Computed values

G0W0 and the Bethe-Salpeter equation, for the lowest exciton, which may be dark or indirect run on PbVO₃Cl (Pnma), r2SCAN+rVV10 optimized structure (remark: estimated for the indirect exciton, with the direct one at 2.87 eV) finished: calculated optical energy gap = 2.69 eV [experiment: band gap 2.25 eV (powder, diffuse reflectance)]
G0W0 and the Wannier-Mott model, for the lowest exciton, which may be dark or indirect run on BaSn2S5 (Pccn), on the r2SCAN+rVV10 structure (remark: estimated for the indirect exciton, with the direct one at 2.72 eV, and with the binding by the Wannier–Mott model) finished: calculated optical energy gap = 2.62 eV [experiment: BaSn2S5 (orthorhombic): band gap 2.35 eV (single crystal, approximate value)]
G0W0 and the Wannier-Mott model, for the lowest exciton, which may be dark or indirect run on tetragonal CsAuI₃ perovskite, r2SCAN+rVV10 optimized structure (remark: with the binding by the Wannier–Mott model) finished: calculated optical energy gap = 0.87 eV [experiment: optical gap 1.31 eV (distorted perovskite, optical reflectivity)]
r²SCAN with independent particles and G0W0's gap, where absorption reaches 1 per μm run on chalcopyrite copper gallium disulfide (I4̄2d), at the r²SCAN equilibrium geometry finished: calculated optical energy gap = 2.27 eV [experiment: band gap 2.5 eV (chalcopyrite)]
G0W0 and the Wannier-Mott model, for the lowest exciton, which may be dark or indirect run on chalcopyrite CuAlS2 (I-42d), on the r2SCAN structure (remark: with the binding by the Wannier–Mott model) finished: calculated optical energy gap = 3.24 eV [experiment: band gap 3.49 eV (chalcopyrite)]
G0W0 and the Wannier-Mott model, for the lowest exciton, which may be dark or indirect run on lanthanum copper oxytelluride (P4/nmm), at the r²SCAN equilibrium geometry (remark: with the binding by the Wannier–Mott model) finished: calculated optical energy gap = 2.36 eV [experiment: band gap 2.31 eV (298 K, bulk sample)]
G0W0 and the Wannier-Mott model, for the lowest exciton, which may be dark or indirect run on Ag5SbS4 (Cmc21), on the r2SCAN structure (remark: with the binding by the Wannier–Mott model) finished: calculated optical energy gap = 1.57 eV [experiment: band gap 1.62 eV (stephanite, powder, diffuse reflectance spectroscopy)]
G0W0 and the Wannier-Mott model, for the lowest exciton, which may be dark or indirect run on bismuth copper oxyselenide (P4/nmm), at the r²SCAN equilibrium geometry (remark: estimated for the indirect exciton, with the direct one at 1.12 eV, and with the binding by the Wannier–Mott model) finished: calculated optical energy gap = 1.05 eV [experiment: band gap 0.8 eV (tetragonal ZrCuSiAs type, powder, 300 K, UV-Vis diffuse reflectance)]